Task: estimate the r2SCAN result for the (001) facet of PtZrSi2 [Cmcm, #63] (5.9 Å thick layer).
Answer: calculated band gap E_g 0.00 eV

Q: What does r2SCAN give for a neutral Au vacancy (site 2 of 2) in TaAu4 [C2/m] (30-atom cell)?
A: The density of states within about 0.4 eV of the Fermi energy is 0.607 states/eV per atom.

Q: What does LDA give for the (0001) facet of Mo6Nb [R-3m, #166] (19.1 Å thick layer)?
A: The WF is 4.34 eV.

Q: What does PBEsol give for the (110) facet of AlIn2As3 [Cmc21, #36] (12.4 Å thick layer)?
A: The ionization energy is 5.15 eV.

Q: What does LDA give for the (010) surface of ScBi3Se6 [P21/m] (4.0 Å film)?
A: The electron affinity is 4.47 eV.

Task: estimate the PBEsol result for the (10-10) facet of alpha-NiS [P63/mmc, #194] (5.9 Å thick layer).
Answer: surface energy γ 0.53 J/m^2

Q: What does SOGGA give for the (100) surface of Cs2TlCl5 [I4mm] (7.7 Å film)?
A: The electron affinity is 4.40 eV.

Q: What does GAM give for V2Pb2SrO8 [R-3m, #166] (remark: doubtful)?
A: The hole effective mass (harmonic mean over directions) is 1.619 mₑ.

Q: What does vdW-DF2 give for Pd substituting for Ti in LiNbO3-type ZnTiO3 [R3c] (1 in 8) (remark: doubtful: it includes the strain energy of another functional's geometry)?
A: The substitutional energy is 8.88 eV.

Experimentally, GaFe3 (Pm-3m) has a volume of 12.67 Å³/atom (diffraction).
Task: estimate the PBEsol result for L12 GaFe3 [Pm-3m, #221].
Answer: V/N 11.8 Å³/atom

Task: estimate the SevenNet-0 (machine-learned potential) result for Rb2AsOF5 [I4mm, #107].
Answer: K_0 15 GPa

Q: What does PBEsol give for the (11-20) facet of ZrVCN [R-3m, #166] (4.6 Å thick layer)?
A: The density of states within about 0.2 eV of the Fermi energy is 0.488 states/eV per atom.